{"compound": "Al4NP2Sb", "space_group": "#115", "system": "(110) biaxial strain, ε = +0.8%", "method": "HSE06", "theoretical energy gap [eV]": 0.77}
{"compound": "Li4CuNI2", "space_group": "#71", "method": "DD-PBE0", "theoretical energy gap [eV]": 2.96}
{"compound": "magnesium tetraphosphide", "space_group": "#14", "method": "HSE06", "theoretical energy gap [eV]": 1.18}
{"compound": "Mn2CoGa", "space_group": "F-43m", "system": "+2.4% biaxial strain in the (111) plane, other dimensions held", "experimental value": "unstrained Mn2CoGa (F-43m): band gap = 0 eV (metallic, no gap)", "method": "PBEsol+DMFT", "theoretical energy gap [eV]": 0.00}
{"compound": "In6BAs7", "space_group": "#160", "method": "PBEsol", "theoretical energy gap [eV]": 0.00}
{"compound": "CaZr2TeO8", "space_group": "Cmmm", "system": "+3% biaxial strain in the (001) plane, other dimensions held", "method": "HSEsol", "theoretical energy gap [eV]": 3.65}
{"compound": "LuScV2O8", "space_group": "#119", "method": "HISS", "theoretical energy gap [eV]": 5.21}
{"compound": "YScCu6", "space_group": "#123", "system": "in the unit cell of YScZn6", "method": "revTPSS", "theoretical energy gap [eV]": 0.00}
{"compound": "NaHSe", "space_group": "C2", "system": "on the lattice of NaHS", "method": "WC", "theoretical energy gap [eV]": 2.49}
{"compound": "Ba2Lu2O5", "space_group": "#46", "method": "HSE06", "theoretical energy gap [eV]": 3.88}
{"compound": "KCaI2Br", "space_group": "P1", "method": "LDA", "theoretical energy gap [eV]": 3.83}
{"compound": "ordered Sn0.5Ge0.25Si0.25", "space_group": "#115", "system": "P = 8 GPa", "method": "AM05", "theoretical energy gap [eV]": 0.22}
{"compound": "InAl3AsBi3", "space_group": "#160", "system": "in the unit cell of InAl3AsSb3", "method": "PBEsol", "theoretical energy gap [eV]": 0.00}
{"compound": "Mo2AlSb3", "space_group": "#115", "method": "PBEsol", "theoretical energy gap [eV]": 0.00}
{"compound": "Mn2Sn", "space_group": "I4/mmm", "method": "HSE06", "remark": "doubtful: it relaxed to a cell whose proportions differ from the given one's by over 8%", "theoretical energy gap [eV]": 0.00}
{"compound": "BaZnTe2O7", "space_group": "#40", "method": "DD-r2SCANH", "theoretical energy gap [eV]": 4.54}
{"compound": "Ag4IrCu", "space_group": "#97", "method": "WC", "theoretical energy gap [eV]": 0.00}
{"compound": "InPO2S2", "space_group": "#1", "system": "in the unit cell of GaPO2S2", "method": "HSE06", "theoretical energy gap [eV]": 3.63}
{"compound": "ordered Cs0.5Rb0.5Te", "space_group": "#26", "system": "(001) biaxial strain, ε∥ = +2%, ε⊥ = 0", "method": "HSE06", "theoretical energy gap [eV]": 1.81}
{"compound": "SrCuBiF", "space_group": "#129", "method": "PBEsol", "theoretical energy gap [eV]": 0.00}
{"compound": "Be2Hg2STe3", "space_group": "Pmm2", "system": "-3% biaxial strain in the (001) plane", "method": "vdW-DF2", "theoretical energy gap [eV]": 0.00}
{"compound": "Rb2Na2HfS4", "space_group": "#21", "method": "HLE17", "theoretical energy gap [eV]": 3.79}
{"compound": "HfZrCo2Cd", "space_group": "#5", "method": "PBEsol", "theoretical energy gap [eV]": 0.00}
{"compound": "YPd", "space_group": "#63", "system": "in the unit cell of YNi", "method": "PBEsol", "theoretical energy gap [eV]": 0.00}